Simulation summary

CdCo₂F₆ (101̄0) [P3̄1m], film 13.4 angstroms in thickness | BLYP (remark: doubtful: it includes the strain energy of another functional's geometry) | surface energy σ: 0.61 J/m2
MgRh₅Zn₄ [P4/mmm], Al_Zn center (site 2 of 2), 1 in every 16 substituted | r²SCAN | substitution energy: -1.74 eV
Ta₃Nb₂Au (101) [P4/mmm], film 12.6 angstroms in thickness | GGA-PBEsol | density of states within about 0.2 eV of the Fermi energy: 0.968 states/eV per atom
MgNi₂P₂ [I4/mmm], Fe_Ni center, 1 in every 10 substituted | r2SCAN+rVV10 | density of states within about 0.4 eV of the Fermi energy: 0.441 states/eV per atom
Ti₅As₂S (010) [Pbam], film 15.1 angstroms in thickness | r²SCAN | calculated VBM–CBM gap: 0.00 eV
Mg4GaSn [P4/mmm] | r²SCAN | bulk modulus: 46 GPa
Y₂Ir₄GeSi₃ [P4̄m2] | OFR2 | density of states within about 0.4 eV of the Fermi energy: 0.459 states/eV per atom
Ta₂TiNb₃Pt₂ [C2] | LDA | calculated VBM–CBM gap: 0.00 eV
YSc₂InN₄ [Imma] | GGA-PBEsol | calculated widest gap in the density of states around EF: 0.705 eV | calculated highest occupied to lowest unoccupied eigenvalue gap: 0.705 eV
CrMn2Si [P4/mmm], neutral Si vacancy, 32-atom cell | AM05 | density of states within about 0.4 eV of the Fermi energy: 0.929 states/eV per atom
BaGa₂SiSe₆ [P1] | LC-ωPBE | calculated widest gap in the density of states around EF: 8.151 eV | calculated highest occupied to lowest unoccupied eigenvalue gap: 8.151 eV; vs measured: BaGa2SiSe6 (alloy, R3): band gap = 2.88 eV
TaWMo₄Al₂ [R3̄m] | PET-MAD-S 1.6 (machine-learned potential) (remark: without LO-TO splitting) | maximum zone-center phonon frequency (no LO-TO splitting): 307 cm⁻¹